First-principles data

formula & symmetry & system & theory & remark & result & expt. \\
\hline
PbS$_{2}$Zn & R$\bar{3}$m, no. 166 & - & PET-OMat-S (machine-learned potential) & - & cell volume per atom 21.4 Å3/atom & - \\
molybdenum(IV) telluride & - & isolated sheet, +2% equibiaxial in-plane strain & HSE & - & theoretical electronic band gap 1.60 eV & - \\
InSScTe$_{2}$ & - & isolated sheet, -1% equibiaxial in-plane strain & GGA-PBEsol & - & avg. NN distance r$_{NN}$ 2.728 angstrom; geometric thickness (center to center of the outermost atoms) 6.569 angstrom; min. Te–1NN distance 2.799 angstrom; longest Te–neighbour distance in the first coordination sphere 3.074 angstrom & - \\
GeSSe$_{2}$Sn$_{2}$ & P3m1, no. 156 & - & GGA-PBEsol & - & compression modulus 49 GPa & - \\
B2 CoGa & Pm-3m & -0.8% uniaxial strain along [111] & PET-MAD-S 1.6 (machine-learned potential) & without LO-TO splitting & highest optical phonon frequency at Γ 255 cm-1 & - \\
CdO$_{6}$Si$_{2}$Zn & R3, no. 146 & uniaxially strained by +3% along [1$\bar{1}$00] & r²SCAN & - & theoretical electronic band gap 3.66 eV & - \\
Pb2HfNbO6 & P4/mmm & - & GGA-PBE & doubtful: it includes the strain energy of another functional's geometry & formation energy -2.23 eV atom⁻¹ & - \\
tantalum digermanide & Fddd, no. 70 & - & GGA-PBE & - & mean density of states in a window of roughly ±0.2 eV centred on E$_{F}$ 0.396 states/eV per atom & - \\
Cu$_{2}$O$_{2}$Pb & C2/c, no. 15 & sheared by +6.75% between the [100] and [010] axes & LDA & - & average electron effective mass 0.38 m_e & - \\
AlAs$_{4}$GaIn$_{2}$ & Pmm2, no. 25 & - & r²SCAN & - & theoretical electronic band gap 0.75 eV & - \\
HgPbSSe & R3m, no. 160 & - & mBJ & - & theoretical electronic band gap 0.41 eV & - \\
GeHf & F$\bar{4}$3m, no. 216 & - & GGA-PBE & - & cell volume per atom 28.5 Å3/atom & - \\
B1 indium mononitride & - & (001) biaxial strain, ε = -1.5% & RPBE & - & cell volume per atom 13.0 Å3/atom & unstrained InN (P63mc): volume 15.39 Å³/atom (diffraction) \\
CeNi$_{4}$Pb & Cmmm, no. 65 & - & MACE-MPA-0 (machine-learned potential) & - & modulus of rigidity (Hill average) 39.60 GPa; E$_{VRH}$ 105.7 GPa; VRH Poisson's ratio 0.334; longitudinal sound speed in the polycrystalline material 4.001 km/s; speed of sound (shear waves, polycrystal) 1.998 km/s; elastic Debye temperature θ$_{D}$ 263.5 K & - \\
C$_{2}$GeSi$_{2}$ & R3m, no. 160 & - & PET-MAD-S 1.6 (machine-learned potential) & - & cell volume per atom 12.4 Å3/atom & - \\
Ca$_{3}$NSb & Pm$\bar{3}$m, no. 221 & uniaxially strained by -2% along [110] & HSE06@PBE & - & theoretical smallest direct gap 1.224 eV & - \\